Calculated properties

DFT-PBE gives InMnO3 [P63/mmc] (remark: not the ground state) a density of states within about 0.4 eV of the Fermi energy of 0.165 states/eV per atom, a DOS spin polarization near E_F of 0.70 % and a largest local spin magnetic moment μ_spin of 3.420 μB. When InMnO3 (P63cm) is measured, the ordered moment is 3.25 μB (for Mn, at 1.5 K, by neutron diffraction, on a powder).

DFT-PBE gives Se_{C} (site 1 of 2) in trigonal Ta6C2N [P312] (substituted fraction x = 1/6) a density of states within about 0.4 eV of the Fermi energy of 0.359 states/eV per atom.

rVV10 predicts that rhombohedral Ru-Al compound RuAl [R-3m] has a V/N of 14 Å³ per atom. When RuAl (Pm-3m) is measured, the volume is 13.39 Å³/atom (diffraction).

DFT-r2SCAN predicts that a neutral W vacancy in WSSe [P-3m1] (24-atom cell, from the pure elements) (remark: doubtful: it includes the strain energy of another functional's geometry) has a formation energy of 5.4 eV.

HSE06@PBE predicts that rhombohedral magnesium zinc selenide (MgZnSe2) [R3m] has a computed E_gap of 2.5 eV.

DFT (LDA) predicts that a sheet of 4Hb-TaSe2 [P63/mmc] (2 layers) (remark: doubtful) has a workfunction of 5.7 eV.

DFT (LDA) gives the (11-20) surface of GaAlSbAs [R3m] (8.3 Å film) a CBM depth below vacuum of 4.1 eV.

vdW-DF-cx predicts that orthorhombic Mo-Re compound Mo2Re [Fmmm] has a density of states within about 0.2 eV of the Fermi energy of 0.887 states/eV per atom, a Fermi velocity averaged over the Fermi surface of 6.518 10⁵ m/s, a G_VRH of 134.3 GPa, a Young's modulus (Voigt–Reuss–Hill average) of 352.7 GPa, a polycrystalline Poisson's ratio ν (Hill average) of 0.313 and a polycrystalline longitudinal sound velocity of 5.998 km s⁻¹.

DFT-r2SCAN gives a (11-20)-oriented rhombohedral PbCdSSe surface [R3m] (film thickness 8.0 Å) a computed smallest valence-to-conduction band gap at the same k-point of 2.249 eV.

DFT-PBEsol predicts that the (11-20) facet of rhombohedral sodium bismuth sulfide (NaBiS2) [R-3m] (film thickness 4.0 Å) has a γ_surf of 0.3 J m⁻².

DFT-r2SCAN predicts that Fe2TeSO8F2 [C2] (remark: not the ground state) has a net magnetization of 0.7 Bohr magnetons per atom.

rSCAN predicts that cubic sodium lithium iodide (NaLi3I4) [Pm-3m] has an effective mass of electrons of 0.31 m_0.

DFT (LDA) predicts that the (001) surface of rock-salt GeC [Fm-3m] (4.3 Å film) (remark: doubtful) has a density of states within about 0.2 eV of the Fermi energy of 0.554 states/eV per atom.

DFT-PBE predicts that the (11-20) facet of rhombohedral cesium rubidium iodide (CsRbI2) [R-3m] (film thickness 5.4 Å) has a CBM depth below vacuum of 1.7 eV.

DFT-PBE predicts that a two-dimensional crystal of Ga2TeSe has an ionization potential (IP) of 5.3 eV.

r2SCAN+D3(BJ) predicts that a (11-20)-oriented trigonal GaAl2PAs2 surface [P3m1] (film thickness 7.9 Å) has a CBM depth below vacuum of 4.2 eV.

DFT-PBEsol gives the (100) surface of MgCdZnO3 [Imm2] (10.0 Å film) an ionization potential (IP) of 5.6 eV.

DFT-r2SCAN gives Si_{Ge} (q = 0) (site 1 of 2) in trigonal GeSiC2 [P3m1] (biaxially strained by -1% in the (0001) plane, cell of 32 atoms) a computed largest energy gap near the Fermi level of 2.022 eV and a computed gap between the highest occupied and lowest unoccupied levels of 2.022 eV.

r2SCANh gives the (010) facet of orthorhombic thallium vanadium oxide (TlVO3) [Pbcm] (film thickness 5.5 Å) a computed smallest valence-to-conduction band gap at the same k-point of 4.257 eV.

PET-OMat-S+D3(BJ) (machine-learned potential) predicts that Al_{Mo} in 2H-MoSe2 (+3% biaxial strain in the (0001) plane, 1/8 doping) has a substitution energy of 2.1 eV.

DFT-PBE gives the (11-20) facet of trigonal magnesium zinc oxide (MgZnO2) [P3m1] (film thickness 8.2 Å) a CBM depth below vacuum of 3.6 eV.

SCAN predicts that TiSiN2O [Cc] has a computed largest energy gap near the Fermi level of 2.869 eV and a computed gap between the highest occupied and lowest unoccupied levels of 2.869 eV.

DFT-PBE gives M'-YTaO4 [P2/c] (remark: doubtful: it includes the strain energy of another functional's geometry) a formation energy per atom of -3.2 eV/atom. Experiment gives YTaO4 (P2/c) a formation enthalpy of -2067 kJ/mol (M' monoclinic, powder, 298 K, oxide melt solution calorimetry with literature oxide enthalpies).

PET-MAD-S 1.6 (machine-learned potential) gives Zr3N2 [R-3c] a formation energy per atom of -1.7 eV/atom.

PET-OMat-S (machine-learned potential) gives delafossite AgInO2 a V/N of 15 Å³ per atom. Measurements on it find a volume of 14.63 Å³/atom (diffraction).

MACE-MPA-0 (machine-learned potential) gives monoclinic LiPbOI [C2/m] a V/N of 27 Å³ per atom.

DFT-PBEsol gives monoclinic SnGeSiN4 [P21/m] (remark: doubtful) a m_h* (harmonic average over directions) of 1.629 m_0.

optB88-vdW gives Bi_{Se} in hexagonal TaWS2Se2 [P-6m2] (substituted fraction x = 1/8) (remark: doubtful: the cells may differ in a second way, such as a distortion that only some of them made, so their differences needn't come from the stated change) a density of states within about 0.4 eV of the Fermi energy of 0.461 states/eV per atom.

DFT (LDA) gives Si substituting for Al in Mg2AlNbO6 [R3] (1 in 4) a lattice constant a of 5.005 Å, a lattice constant c of 13.62 Å, a ⟨d_NN⟩ (dopant site, 6-fold coordination) of 1.818 Å and an atomic volume change ΔΩ/Ω_0 of -0.567 %.

HSE06@PBE gives GeSi2 [C2/m] a computed smallest valence-to-conduction band gap at the same k-point of 1.683 eV.

DFT (LDA) gives a (010)-oriented orthorhombic TiGeSi surface [Fdd2] (film thickness 4.3 Å) a γ_surf of 1.9 J m⁻².

revPBE predicts that the (001) surface of Pd [Fm-3m] (9.8 Å film) has a computed E_gap of 0.0 eV. Experimentally, bulk Pd (Fm-3m) has a band gap of 0 eV (a metal, no gap).